Calculated properties

beta-Sn₂P₂O₇ by r2SCAN with independent particles and HSE06's gap => independent-particle electronic dielectric constant 3.24, constringence 28.8, spread in the absorption edge across light polarizations 0.38 eV, α at λ = 589 nm 0.00 per μm
Br2 C1 Y2 in No. 166 by r2SCAN with independent particles and rev-vdW-DF2's gap => independent-particle electronic dielectric constant 8.10, spread in the absorption edge across light polarizations 0.25 eV
wurtzite-derived Mg₂SbN₃, gap: HSE06, wavelength: 589, thickness: 500 by r2SCAN+rVV10 with independent particles and HSE06's gap => independent-particle electronic dielectric constant 5.01
CsPdPtSe3 in C2/m, gap: own, wavelength: 589, thickness: 500 by r2SCAN+rVV10 with independent particles and r2SCAN+rVV10's gap => independent-particle electronic dielectric constant 9.93
Ag1 Ba1 Te3 Y1 in No. 63 by r2SCAN+rVV10 with independent particles and HSE06's gap => independent-particle electronic dielectric constant 7.89, spread in the absorption edge across light polarizations 0.78 eV, theoretical maximum solar cell efficiency for a film 500 nm thick 17.1 %, α at λ = 589 nm 1.43 per μm
As1 I1 Se1 in No. 156, gap: own, wavelength: 589, thickness: 500 by r2SCAN with independent particles and r2SCAN's gap => independent-particle electronic dielectric constant 14.18
GaAlP2 in R3m by an independent-particle absorption spectrum (r2SCAN, shifted to HSE06's gap) => independent-particle electronic dielectric constant 7.98, independent-particle birefringence Δn in the long-wavelength limit 0.001, long-wavelength refractive index (IPA) 2.82, spread in the absorption edge across light polarizations 0.23 eV, computed absorption onset relative to the band gap 0.57 eV
Cl6 In2 Li1 Sc1 in No. 225 by r2SCAN+rVV10 with independent particles and HSE06's gap => independent-particle electronic dielectric constant 4.07, constringence 20.6, spread in the absorption edge across light polarizations 0.00 eV, α at λ = 589 nm 0.00 per μm
Sr2(O2)F2 in C2/m by an independent-particle absorption spectrum (r2SCAN, shifted to HSE06's gap) => independent-particle electronic dielectric constant 2.58, constringence 66.4, spread in the absorption edge across light polarizations 0.22 eV, computed absorption onset relative to the band gap 0.17 eV
CuSe3Br in Pmna by r2SCAN+rVV10 with independent particles and HSE06's gap => independent-particle electronic dielectric constant 7.25, spread in the absorption edge across light polarizations 0.29 eV, theoretical maximum solar cell efficiency for a film 500 nm thick 13.7 %, α at λ = 589 nm 0.37 per μm
In1 Na1 O2 in No. 166 by an independent-particle absorption spectrum (r2SCAN+rVV10, shifted to HSE06's gap) => independent-particle electronic dielectric constant 3.45, constringence 29.6, spread in the absorption edge across light polarizations 0.06 eV, computed absorption onset relative to the band gap 0.46 eV
Ba1 Cu1 S2 Sc1 Se1 in No. 63 by an independent-particle absorption spectrum (r2SCAN, shifted to HSE06's gap) => independent-particle electronic dielectric constant 6.66, independent-particle birefringence Δn in the long-wavelength limit 0.171, long-wavelength refractive index (IPA) 2.58, spread in the absorption edge across light polarizations 0.80 eV, computed absorption onset relative to the band gap 0.76 eV
F6 S1 Si1 Sn2 in No. 1 by r2SCAN+rVV10 with independent particles and HSE06's gap => independent-particle electronic dielectric constant 3.74, constringence 13.5, spread in the absorption edge across light polarizations 0.09 eV, theoretical maximum solar cell efficiency for a film 500 nm thick 0.7 %, α at λ = 589 nm 0.00 per μm
Al2 Se4 Sr1 in No. 97 by r2SCAN with independent particles and G0W0's gap => independent-particle electronic dielectric constant 4.73, constringence 23.5, spread in the absorption edge across light polarizations 0.02 eV, α at λ = 230 nm 18.44 per μm
Br7 Cl1 Sn4 in No. 6 by r2SCAN+rVV10 with independent particles and HSE06's gap => independent-particle electronic dielectric constant 5.57, constringence 12.7, spread in the absorption edge across light polarizations 0.31 eV, theoretical maximum solar cell efficiency for a film 500 nm thick 1.1 %, α at λ = 589 nm 0.00 per μm
Ag1 Cu1 Ga2 O4 in No. 166 by an independent-particle absorption spectrum (r2SCAN, shifted to HSE06's gap) => independent-particle electronic dielectric constant 4.68, independent-particle birefringence Δn in the long-wavelength limit 0.142, long-wavelength refractive index (IPA) 2.16, spread in the absorption edge across light polarizations 0.20 eV, computed absorption onset relative to the band gap 2.30 eV
In1 Sn8 in No. 74 by r2SCAN+rVV10 with independent particles and HSE06's gap => independent-particle electronic dielectric constant 17.85, spread in the absorption edge across light polarizations 0.20 eV, theoretical maximum solar cell efficiency for a film 30 nm thick 11.3 %, α at λ = 589 nm 45.36 per μm
In1 K3 P2 in No. 72 by an independent-particle absorption spectrum (r2SCAN+rVV10, shifted to HSE06's gap) => independent-particle electronic dielectric constant 6.12, spread in the absorption edge across light polarizations 0.13 eV, computed absorption onset relative to the band gap 0.16 eV
Ag1 Cs2 I5 in No. 25 by r2SCAN+rVV10 with independent particles and HSE06's gap => independent-particle electronic dielectric constant 6.81, spread in the absorption edge across light polarizations 2.02 eV, theoretical maximum solar cell efficiency for a film 500 nm thick 30.0 %, α at λ = 589 nm 41.62 per μm
2H-CuAlO2 in P63/mmc by r2SCAN+rVV10 with independent particles and HSE06's gap => independent-particle electronic dielectric constant 4.63, constringence 14.5, spread in the absorption edge across light polarizations 0.10 eV, α at λ = 589 nm 0.00 per μm [lab value: CuAlO2 (R-3m): electronic permittivity = 3.6 (single crystal, along c, refractive index from interference fringes)]
Hf2 N3 O2 Ta1 in No. 63 by r2SCAN with independent particles and HSE06's gap => independent-particle electronic dielectric constant 5.91, constringence 15.9, spread in the absorption edge across light polarizations 1.43 eV, theoretical maximum solar cell efficiency for a film 500 nm thick 3.9 %, α at λ = 589 nm 0.00 per μm
K7 S6 Sb1 in No. 146 by an independent-particle absorption spectrum (r2SCAN, shifted to HSE06's gap) => independent-particle electronic dielectric constant 3.49, independent-particle birefringence Δn in the long-wavelength limit 0.013, long-wavelength refractive index (IPA) 1.87, spread in the absorption edge across light polarizations 0.10 eV, computed absorption onset relative to the band gap 0.10 eV
hexagonal Li3Sb in P63/mmc by r2SCAN with independent particles and r2SCAN's gap => independent-particle electronic dielectric constant 7.61, spread in the absorption edge across light polarizations 0.21 eV
Br9 P1 Te1 in No. 46 by an independent-particle absorption spectrum (r2SCAN+D4, shifted to HSE06's gap) => independent-particle electronic dielectric constant 5.17, independent-particle birefringence Δn in the long-wavelength limit 0.123, long-wavelength refractive index (IPA) 2.27, computed absorption onset relative to the band gap 0.21 eV